First-principles data

derived from AMSET without the carriers' screening of phonons (r²SCAN's bands fitted to HSE06's, with spin-orbit coupling), and from the phonons' Boltzmann equation (r²SCAN+rVV10) gives Ge3SiTe6 (No. 1) a dimensionless figure of merit at 600 K, optimised over electron concentration, with the phonon thermal conductivity scaled from 300 K of 0.77.
HSE06 predicts that ZnMnSe2 (No. 122) has a magnetic moment per atom of 0.00 μ_B/atom.
r2SCAN predicts that Mn2PdAl2B2 (No. 65) has a modulus of rigidity (G) of 102 GPa and a Young's modulus of 247 GPa.
HSE06 gives LiCuF4 (No. 140) a calculated minimum direct energy gap of 3.72 eV.
r²SCAN+rVV10 gives Tl2PdAs2Se5 (No. 15) (temperature: 300) a lattice thermal conductivity along the most conductive direction at room temperature (BTE, r2SCAN) of 0.61 W/mK, an isotope-pure κph at room temperature, averaged over directions (BTE, r2SCAN) of 0.48 W/mK, a proportion of heat-carrying phonon scattering due to four-phonon interactions in an r2SCAN BTE calculation at room temperature of 17.4 %, a r2SCAN BTE mean free path Λ50 at 50% thermal conductivity accumulation at room temperature of 10.7 nm, a κL along a at room temperature (BTE, r2SCAN) of 0.43 W/mK and a BTE-calculated b-direction phonon thermal conductivity κph at room temperature in r2SCAN of 0.45 W/mK.
r2SCAN predicts that Fe3Ni (Fm-3m) has a ΔEf of -0.04 eV per atom.
Measurements on Ag2SiO3 (orthorhombic, P212121) find a density of 6070 kg/m³. r2SCAN predicts that Ag2SiO3 (No. 14) has a ρ_calc of 5.96 g/cc, an energy above the convex hull of competing phases of 24 meV/atom and a cohesive energy of the solid of 4.72 eV per atom.
r²SCAN+rVV10 predicts that ScAsSe3 (No. 160) (temperature: 300) has a lattice contribution to the c-axis thermal conductivity at room temperature from Boltzmann transport theory at the r2SCAN level of 0.91 W/mK.
r2SCAN predicts that Ti4SiAs3 (No. 187) has a ρ_calc of 5.36 g/cc, an energy above the convex hull of competing phases of 94 meV/atom, a cohesive energy of the solid of 4.90 eV per atom and an electronic density of states at the Fermi level N(EF) of 0.56 per eV per atom.
r2SCAN gives SrBiTiNbO6 (No. 216) a modulus of rigidity (G) of 51 GPa and a Young's modulus of 141 GPa.
r2SCAN predicts that Cu3Be2Zn (P4/mmm) has a ΔEf of -0.11 eV per atom.
HSE06 predicts that AgFeGe2O6 (No. 15) (temperature: 300) (remark: without scattering by spins) has a lattice thermal conductivity along the most conductive direction at room temperature from the Boltzmann transport equation with HSE06 of 2.51 W/mK, an average lattice thermal conductivity without isotope scattering at room temperature from the Boltzmann transport equation using HSE06 of 2.19 W/mK, a BTE-calculated a-axis lattice thermal conductivity κL at room temperature at the HSE06 level of 1.99 W/mK, a κL along b at room temperature (BTE, HSE06) of 2.05 W/mK and a phonon thermal conductivity along c at room temperature from Boltzmann transport calculations with the HSE06 hybrid functional of 2.44 W/mK.
r2SCAN predicts that Ac2Ge2O7 (No. 14) (temperature: 300) has a lattice thermal conductivity along the most conductive direction at room temperature (BTE, r2SCAN) of 1.20 W/mK, an isotope-pure κph at room temperature, averaged over directions (BTE, r2SCAN) of 1.06 W/mK, a proportion of heat-carrying phonon scattering due to four-phonon interactions in an r2SCAN BTE calculation at room temperature of 10.7 %, a r2SCAN BTE mean free path Λ50 at 50% thermal conductivity accumulation at room temperature of 14.5 nm, a κL along a at room temperature (BTE, r2SCAN) of 0.95 W/mK and a BTE-calculated b-direction phonon thermal conductivity κph at room temperature in r2SCAN of 1.02 W/mK.
HSE06 gives Ge3N4 (P-43m) a calculated minimum direct energy gap of 3.16 eV.
r²SCAN+rVV10 predicts that the (010) surface of Tl2PdSe2 (Cmc21) has a workfunction of 3.98 eV.
r2SCAN predicts that Ba2Ir3O9 (I23) has a magnetic moment per atom of 0.00 μ_B/atom.
r2SCAN gives TiSe (No. 194) a compression modulus of 109 GPa.
r2SCAN predicts that ZrNb2C3 (P4/nmm) has a ΔEf of -0.74 eV per atom.
HSE06 predicts that Cd2HfNbO6 (No. 146) has a cell volume per atom of 15.7 A^3/atom.
the Bethe-Salpeter equation for an X-ray absorption spectrum (on r²SCAN's bands) gives NOF (No. 19) (element: O) a BSE absorption cross-section at the first O K-edge peak of 4.99 Mb.
r2SCAN gives ZrTiO4 (No. 13) (temperature: 300) a lattice thermal conductivity along the most conductive direction at room temperature (BTE, r2SCAN) of 8.10 W/mK, an isotope-pure κph at room temperature, averaged over directions (BTE, r2SCAN) of 6.51 W/mK, a proportion of heat-carrying phonon scattering due to four-phonon interactions in an r2SCAN BTE calculation at room temperature of 5.9 %, a r2SCAN BTE mean free path Λ50 at 50% thermal conductivity accumulation at room temperature of 13.5 nm, a κL along a at room temperature (BTE, r2SCAN) of 6.93 W/mK and a BTE-calculated b-direction phonon thermal conductivity κph at room temperature in r2SCAN of 4.65 W/mK.
r2SCAN gives Ba2RuH6 (No. 225) a ΔEf of -0.67 eV per atom.
Experiment gives SiC (3C) a band gap of 2.3 eV (indirect; same value listed for 0 K and room temperature). r²SCANh gives SiC (P6222) a calculated bandgap of 1.72 eV.
r²SCAN+rVV10 gives wurtzite GeSi (No. 186) a ρ_calc of 3.95 g/cc, an energy above the convex hull of competing phases of 27 meV/atom and a cohesive energy of the solid of 4.41 eV per atom.
Measurements on CuInSe2 (I-42d) find a shear modulus of 21.81 GPa (polycrystal, 295 K, from pulse-echo speeds of sound) and a Young's modulus of 58.94 GPa (polycrystal, 295 K, from pulse-echo speeds of sound). r2SCAN gives chalcopyrite CuInSe2 (I-42d) a modulus of rigidity (G) of 23 GPa and a Young's modulus of 62 GPa.
r2SCAN predicts that the (10-13) PbPt2GaAl3O11 surface (No. 186) (remark: perhaps lowered by a distortion) has an E_surf of 1.66 J/m^2.
Boltzmann equation in PET-MAD, on a structure that the potential relaxed and DFT didn't gives LiBO2 (No. 26) (temperature: 300, grain: 20) a mean lattice thermal conductivity κL at room temperature (BTE, machine learning potential) of 63.45 W/mK, a maximum directional lattice thermal conductivity κ_lat at room temperature (BTE with MLIP force constants) of 107.62 W/mK, a smallest principal value of the MLIP-based BTE lattice thermal conductivity tensor at room temperature of 21.45 W/mK, a κL anisotropy (max/min) at room temperature from the phonon BTE with an ML potential of 5.02, an isotopically pure mean κL at room temperature (MLIP, BTE) of 68.50 W/mK and a mean ratio of phonon linewidth to phonon frequency at room temperature from the Boltzmann equation with MLIP force constants of 0.53 %.
HSE06 predicts that delafossite AgScO2 (No. 166) (carriers: holes) has a smallest principal hole effective mass (HSE06) of 0.82 mₑ, a largest eigenvalue of the HSE06 hole effective mass tensor of 1.38 mₑ, an assured hole DOS mass mdh calculated with the HSE06 hybrid functional of 3.56 mₑ, a valence-band Nv*K* at the HSE06 level of 9.7, an assured hole Fermi surface complexity factor (HSE06) of 9.1 and a minimum same-k energy spacing between the topmost valence band and the next near the valence band maximum in HSE06 of 1.25 eV.
r2SCAN predicts that HfTa11C6 (No. 164) has a ΔEf of -0.68 eV per atom.
PBEsol gives Ac2InGe2 (P4/mbm) a compression modulus of 57 GPa.
r²SCAN+rVV10 predicts that the (311) CsAg surface (No. 225) has an E_surf of 0.23 J/m^2.
PBEsol predicts that Ta6Si2O9N2 (No. 164) has a calculated bandgap of 0.00 eV.